With PBE, we obtain for Si_Al (site 2 of 2) in Ga5Al2PAs6 (space group Cm) (1-in-6 replacement) a calculated widest DOS gap near the Fermi level E_F of 0.535 eV and a calculated occupied-unoccupied gap of 0.000 eV. Calculations on a film with its surfaces parallel to the (100) planes of SnSb (thickness of about 9 Å, with substitution of the outermost Sn by Pb) with LDA yield a work function Φ of 4.30 eV. With PBEsol, we obtain for the (010) face of SnGeSb2Te5 (space group Cm) (12.2 Å thick layer) a surface energy per unit area of 0.23 J m-2. Calculations on the (010) face of NiCu4Al5 (space group Cm) (6.1 Å thick layer) with r²SCAN yield a surface energy per unit area of 1.58 J m-2. Calculations on the (010) surface of Bi3SbS3Te3 (space group Cm) (4.2 Å film) with HSE06@PBE yield an E_vac − E_CBM of 3.19 eV. Calculations on ordered Hg0.2Zn0.8Se0.2S0.4Te0.4 (space group R3m) with Stillinger-Weber (force field) (remark: doubtful: the cell and its end members may not have kept one structure) yield a ΔE_mix vs. R3m HgZn4Se3Te2 and R3m HgZn4S3Te2 of 7.017 meV atom⁻¹. Calculations on the (100) face of AlNO4 (space group P21) (11.6 Å thick layer) with PW91 yield an E_vac − E_CBM of 5.42 eV. With r²SCAN, we obtain for the (10-10) face of Pb6SeTe5 (space group P-3m1) (7.8 Å thick layer) an average nearest-neighbor distance of 3.009 Å, a z_max − z_min of the slab's atomic positions of 7.122 Å and a separation of the closest pair of atoms of 2.848 Å. With PBE0@PBE, we obtain for the (010) face of Pb2SnS2Se (space group Cm) (4.3 Å thick layer) an E_vac − E_CBM of 2.74 eV. Calculations on the (100) face of SnSi2CGe2 (space group Imm2) (3.8 Å thick layer) with PET-OMAD-S (machine-learned potential) yield a surface energy per unit area of 0.98 J m-2. With MEAM (force field), we obtain for the (010) face of MnFe3 (space group C2/m) (6.0 Å thick layer) a surface energy per unit area of 2.12 J m-2. With r²SCAN, we obtain for the (010) face of Al2GeSiO7 (space group Cm) (3.9 Å thick layer) (remark: doubtful: the cell's symmetry or starting geometry may have kept it from a lower structure) an E_vac − E_CBM of 4.11 eV. Calculations on cubic double perovskite Ba2YTaO6 with revPBE yield a calculated lowest direct band-gap energy E_dir of 3.503 eV. In the lab, Ba2YTaO6 (Fm-3m) shows a band gap of 4.6 eV (powder, diffuse reflectance). With LDA, we obtain for a (001) film of TiCu2 (about 9 Å thick (on the ordered crystal's own axes)) a near-Fermi-level density of states (DOS, window half-width ≈ 0.2 eV) of 0.720 states/eV per atom. Calculations on In substituting for Si in Ge3Si (space group C2/m) (under +1% of biaxial strain in the (11-20) plane, 1 in 8) with LDA yield a ΔE_sub of 0.52 eV. Calculations on the (100) face of FeCoB2 (space group Pmn21) (9.0 Å thick layer) with PBE yield a magnetization M of 0.30 μB/atom.